CuRu2(P2O7)2 (space group P-1)
functional: DFT-r2SCAN
calculated band gap Eg: 0.0 eV

wurtzstannite CZTS
functional: DFT-r2SCAN
remark: without LO-TO splitting
highest optical phonon frequency at Γ: 357 1/cm
lab value: Cu2ZnSnS4 (I-4): highest zone-centre phonon 352 cm⁻¹ (single crystal, polarised Raman scattering)